crystal, symmetry, system, theory, remark, result, observed
SrCaZr2O6, Imm2, -, rigid-ion Morse (force field), -, bulk modulus 174 GPa, -
HgRuP2, "R3m, rhombohedral", at 6 GPa, DFT (PBE), -, density of states within about 0.2 eV of the Fermi level 0.750 states/eV per atom; mean Fermi velocity 3.955 10⁵ m/s, -
Cu3Au-type MnPt3, -, -, DFT (LDA), -, density of states within about 0.2 eV of the Fermi level 0.864 states/eV per atom; mean Fermi velocity 3.881 10⁵ m/s; spin polarisation near the Fermi level 36.50 %; largest spin moment on one atom 3.555 μB, ordered moment 3.6 μB (for Mn)
Sn3SSe2, "Immm, orthorhombic", -, DFT (PBE), -, density 5.629 g/cm³; mean distance to the nearest neighbour 2.967 Å; lattice constant a 4.231 Å; lattice constant b 5.998 Å; lattice constant c 12.70 Å; mean distance from the Sn site to its 6 nearest neighbours 2.995 Å, -
simple cubic Sn, -, -, optB88-vdW, doubtful, density of states within about 0.2 eV of the Fermi level 0.644 states/eV per atom; mean Fermi velocity 12.71 10⁵ m/s, -
B6P5N, Cm, -, r2SCAN+rVV10, -, hole mass (harmonic mean over directions) 0.298 m_e, -
YGa3N4, "Pm-3m, cubic", -, WC, doubtful: it includes the strain energy of another functional's geometry, formation energy -0.3 eV/atom, -
WS2, "P63/mmc, hexagonal", -, LDA+SOC, without LO-TO splitting, highest zone-center phonon frequency 441 cm-1, "highest zone-centre phonon 438 cm⁻¹ (at 300 K, by infrared reflectance, on a pressed pellet)"
Sc2PBr, Fmmm, at 3 GPa, SCAN, -, density of states within about 0.2 eV of the Fermi level 0.567 states/eV per atom, -
Al3O4, "Imma, orthorhombic", -, MACE-MPA-0 (machine-learned potential), doubtful: it relaxed to a cell whose proportions differ from the given one's by over 8%, bulk modulus 165 GPa, -
NbW4, "C2/m, monoclinic", -, DFT (PBE), -, mean distance from the Nb site to its 8 nearest neighbours 2.783 Å, -
Cd2ZnS2Se, "I-4m2, tetragonal", "+1% biaxial strain in the (001) plane, other dimensions held", DFT (LDA), -, lowest optical phonon at the zone centre (negative if imaginary) 43.29 cm⁻¹, -
MnCo4Ni3, "P-4m2, tetragonal", +2% uniaxial strain along [001], DFT (PBEsol), -, net magnetic moment 1.4 μB/atom, -
NaLaHf2O6, "Amm2, orthorhombic", at 6 GPa, DFT (PBE), -, hole mass (harmonic mean over directions) 1.408 m_e, -
In2AlSb3, "I-4m2, tetragonal", -0.5% biaxial strain in the (001) plane, DFT (r2SCAN), -, lowest optical phonon at the zone centre (negative if imaginary) 41.10 cm⁻¹, -
Al13Os4, "C2/m, monoclinic", +0.75% uniaxial strain along [100], DFT (PBE), -, "density of states within about 0.4 eV of the Fermi level 0.251 states/eV per atom; energy relative to the unstrained cell 0.577 meV/atom; uniaxial stress, positive in tension 1.562 GPa", -